Formula & Space group & Theory & Remark & Calculated band gap [eV] & measured \\
\hline
wurtzite zinc sulfide & - & HSE & - & 3.44 & band gap 3.91 eV (2H, 2 K, gap at Gamma) \\
CaTa2O6 & P-31m & PBE0 & - & 6.68 & CaTa2O6 (phase not stated): band gap 4.0 eV \\
PtZnF$_6$ & R$\bar{3}$ & HSE & - & 4.37 & - \\
magnesium antimonide (Mg$_3$Sb$_2$) & I$\bar{4}$2d & HSE & - & 1.69 & Mg3Sb2 (P-3m1): band gap 0.8 eV \\
Cd$_2$Cs$_2$Te$_3$ & I4/m & r2SCAN+rVV10 & - & 1.65 & - \\
W$_{11}$Ga$_6$Te$_6$S$_{22}$ & P$\bar{6}$ & r2SCAN+rVV10 & - & 0.92 & - \\
AcSb2S & Cmcm & r2SCAN+D4 & - & 0.00 & - \\
CuBSe$_2$ & Pna2$_1$ & HSE & - & 2.61 & - \\
cubic spinel zinc germanate & Fd$\bar{3}$m & HSE & - & 3.47 & Zn2GeO4 (R-3): band gap 4.68 eV \\
ZnCu$_2$SiTe$_4$ & I$\bar{4}$ & HSE & - & 1.42 & ZnCu2SiTe4 (tetragonal, I-42m): band gap 1.47 eV \\
BiAuO2 & P212121 & r²SCAN & - & 1.72 & - \\
BiMgLi$_2$ & Fm$\bar{3}$m & r2SCAN+rVV10 & - & 0.00 & - \\
CuRbO$_2$ & Cmcm & r2SCAN+U & - & 1.54 & - \\
Be$_2$SeS & P$\bar{4}$m2 & DD-RSH-CAM with spin-orbit coupling & - & 3.85 & - \\
BeTiSi & P$\bar{6}$m2 & r²SCAN & - & 0.00 & - \\
KCoO2 & P4/nmm & r2SCAN+U+rVV10 & - & 1.86 & - \\
WIn$_2$N$_4$ & I$\bar{4}$2d & r2SCAN+rVV10 & - & 2.17 & - \\
NdKF$_4$ & P$\bar{6}$ & r²SCAN & 4f levels left out & 7.94 & - \\
rock salt calcium oxide & - & HSE & - & 5.31 & band gap 7.0 eV \\
CaLaO2(O2) & Cm & HSE & - & 1.68 & - \\
CdDy$_2$Te$_4$ & Fd$\bar{3}$m & HSE & 4f levels left out & 0.59 & - \\
TaSc$_3$O$_7$ & C2/m & HSE & - & 4.64 & - \\
barium orthosilicate (Ba$_2$SiO$_4$) & I$\bar{4}$3d & r2SCAN0 & - & 5.13 & - \\
Li6Cd5SnSb4 & I-4 & r²SCAN & - & 0.68 & - \\